Ga2Al5As7 (C2) (-1.5% biaxial strain in the (100) plane) was studied in PET-OMat-S+D3(BJ) (machine-learned potential), where its volume equals 22.4 Å^3/atom. ordered GeS<sub>0.25</sub>Se<sub>0.75</sub> (P-1, #2) was studied in r2SCAN+rVV10, where its CBM effective mass equals 0.25 mₑ. Within PBE+D3, Cs<sub>3</sub>HI<sub>2</sub> (P4/mmm, #123) is found to have a volume of 58.0 Å^3/atom. NbInO<sub>2</sub>S<sub>2</sub> (Cmmm, #65) was studied in LAK, where its density of electronic states g(E) within roughly 0.2 eV on either side of the Fermi level equals 0.189 states/eV per atom. 6H-SiC (P6<sub>3</sub>mc, #186) (+2% equibiaxial strain in (0001), other strain components zero) was studied in HSE06@PBE, where its calculated electronic band gap equals 2.87 eV. Experiment gives unstrained SiC (6H, P63mc) a band gap of 3.0 eV (298 K). Ga<sub>3</sub>Ti<sub>2</sub>Hf<sub>3</sub> (P6<sub>3</sub>/mcm, #193) was studied in PET-OMAD-S (machine-learned potential), where its volume equals 17.7 Å^3/atom. Within DFT (LDA), Cd2SeTe (P3m1) is found to have a minimum optical phonon frequency ω<sub>min</sub> at the Γ point (imaginary modes negative) of 29.17 cm⁻¹. Within PBE+U, Ni<sub>2</sub>Sc<sub>2</sub>Ba<sub>4</sub>O<sub>9</sub> (Fmmm, #69) is found to have an E<sub>f</sub> of -2.79 eV/atom. ordered Ge<sub>0.75</sub>Si<sub>0.25</sub> (P3m1, #156) was studied in DFT-HSE06, where its calculated smallest direct gap equals 0.558 eV. Within DFT-r2SCAN, Ni<sub>2</sub>PdZrSi<sub>4</sub> (Pm, #6) ((001) biaxial strain, ε = +1.5%) is found to have a volume of 14.4 Å^3/atom. Within DFT-PBE, PdPtSi (F-43m, #216) ((001) biaxial strain, ε = +3%) is found to have a volume of 16.2 Å^3/atom. Sb<sub>2</sub>SeTe<sub>2</sub> (R3m, #160) (+1% [11-20] uniaxial strain) was studied in vdW-DF-cx, where its calculated smallest direct gap equals 0.177 eV. Experiment gives unstrained Sb2SeTe2 (alloy, R-3m) a band gap of 0.24 eV (300 K, infrared transmission). Pt<sub>2</sub>Co<sub>4</sub>RuPd (P2/m, #10) was studied in DFT-PBEsol, where its density of electronic states g(E) within roughly 0.2 eV on either side of the Fermi level equals 1.300 states/eV per atom, its spin polarization P close to the Fermi level equals -33.60 % and its maximum spin magnetic moment on a single atom equals 1.861 μ_B. Co<sub>7</sub>Mn (P4/mmm, #123) ((001) biaxial strain, ε = +2.4%) was studied in DFT-PBE, where its net spin moment equals 1.48 Bohr magnetons per atom. TiSn3O6 (P4/mmm) was studied in SevenNet-l3i5 (machine-learned potential), where its minimum optical phonon frequency ω<sub>min</sub> at the Γ point (imaginary modes negative) equals -219.6 cm⁻¹. Within DFT-PBEsol, Cs2SiF6 (Fm-3m) (on the lattice of Tl2SiF6) is found to have a calculated smallest direct gap of 7.969 eV. Within rSCAN, Fe2Co2Pd (I4mm) (remark: doubtful: it includes the strain energy of another functional's geometry) is found to have an E<sub>f</sub> of -0.08 eV/atom. ordered Sn<sub>0.5</sub>Ge<sub>0.5</sub>HfO<sub>4</sub> (Cmm2, #35) (at 6 GPa) was studied in DFT-r2SCAN, where its CBM effective mass equals 0.46 mₑ. Within DFT (LDA), MnSc<sub>2</sub>S<sub>4</sub>Cl<sub>2</sub> (I4/mmm, #139) is found to have a density of electronic states g(E) within roughly 0.2 eV on either side of the Fermi level of 0.494 states/eV per atom and a maximum spin magnetic moment on a single atom of 3.601 μ_B. Within DFT-r2SCAN, NiCo<sub>3</sub>RuSi<sub>10</sub> (Cm, #8) (at 4 GPa) (remark: doubtful: the cells may differ in a second way, such as a distortion that only some of them made, so their differences needn't come from the stated change) is found to have a density of electronic states g(E) within roughly 0.4 eV on either side of the Fermi level of 0.263 states/eV per atom. Within optB88-vdW, OsSb2 (Pnnm) (+2% uniaxial strain along [100]) is found to have a volume of 23.0 Å^3/atom. Experiment gives unstrained OsSb2 (Pnnm) a volume of 21.26 Å³/atom (diffraction). Within DFT-PBE, TlGaSSe (R3m) is found to have an elastic tensor component C<sub>44</sub> of 22.20 GPa, an isotropic Poisson ratio (VRH) of 0.306, a speed of sound (longitudinal, polycrystalline) of 3.343 km/s, a transverse sound velocity v<sub>t</sub> of the polycrystalline aggregate of 1.767 km/s and a Debye temperature from elastic wave velocities of 203.4 K. Within DFT-PBEsol, an isolated sheet of SnS is found to have a VBM depth below vacuum of 4.46 eV. CrTaN<sub>2</sub> (P-6m2, #187) was studied in DFT-PBE (remark: not the ground state), where its volume equals 9.7 Å^3/atom. B20 NiSi (P213) (+2.4% biaxial strain in the (001) plane) was studied in PW91, where its density of electronic states g(E) within roughly 0.2 eV on either side of the Fermi level equals 0.312 states/eV per atom. PdRuGe<sub>2</sub> (Pmn2<sub>1</sub>, #31) ((100) biaxial strain, ε = +1.5%) was studied in DFT-r2SCAN, where its cell parameter a equals 3.184 Å, its unit-cell parameter b equals 5.839 Å, its lattice constant c equals 6.675 Å, its mass per unit volume equals 9.439 g/cc, its avg. NN distance r<sub>NN</sub> equals 2.489 Å and its min. Pd–1NN distance equals 2.466 Å. Hf<sub>6</sub>C<sub>5</sub>N (P-3m1, #164) was studied in DFT-r2SCAN (remark: doubtful), where its E<sub>f</sub> equals -1.35 eV/atom. Within PET-OMat-S+D3(BJ) (machine-learned potential), ordered Ge<sub>0.5</sub>Si<sub>2.5</sub>N<sub>4</sub> (R-3m, #166) ((0001) biaxial strain, ε = -1.5%) is found to have a volume of 8.3 Å^3/atom. Within r2SCAN+rVV10, WHf<sub>3</sub>O<sub>8</sub> (P1, #1) is found to have a calculated electronic band gap of 0.00 eV. ordered Ga<sub>0.5</sub>Al<sub>0.5</sub>As<sub>0.5</sub>Sb<sub>0.5</sub> (R3m, #160) was studied in DFT-PBEsol, where its volume equals 25.8 Å^3/atom. ordered Ti<sub>0.5</sub>Zr<sub>0.5</sub>O<sub>2</sub> (I-4m2, #119) was studied in PET-OMat-S (machine-learned potential), where its volume equals 13.1 Å^3/atom. GaIr<sub>3</sub> (Pm-3m, #221) was studied in MACE-MPA-0 (machine-learned potential), where its volume equals 14.6 Å^3/atom.